Calculated properties

HfTiSe4, sheet / DFT (r2SCAN) (remark: doubtful: so small a gap may close between the k-points) / theoretical VBM–CBM gap 0.0 eV
Ta3O7F [Cmmm] / PW91 / mean atomic volume 12 Å³ per atom
macedonite (lead titanium oxide), -1% biaxial strain parallel to (001) / DFT (PBE) (remark: doubtful) / electron effective mass m* 0.81 m₀
TaVMo [P3m1] / PW91 / mean atomic volume 16 Å³ per atom
Sb2Se2Te [R-3m], +2% biaxial strain parallel to (0001) / PBE+D3(BJ) / mean atomic volume 28 Å³ per atom [lab value: unstrained Sb2Se2Te (R3m): volume 28.79 Å³/atom (diffraction)]
Sn5SiGe6 [P31m], (0001) in-plane biaxial strain of +2%, no out-of-plane cell relaxation / HSEsol (remark: doubtful: the step to a band edge, which was taken from another method's bands, may not hold here) / theoretical VBM–CBM gap 0.0 eV
Ti5MoN6 [C2/m], -2.4% uniaxial strain parallel to [001] / PET-MAD-S 1.6 (machine-learned potential) / mean atomic volume 9 Å³ per atom
ZrRu3C [Pm-3m] / LDA+SOC / density of electronic states g(E) within roughly 0.2 eV on either side of the Fermi level 0.319 states/eV per atom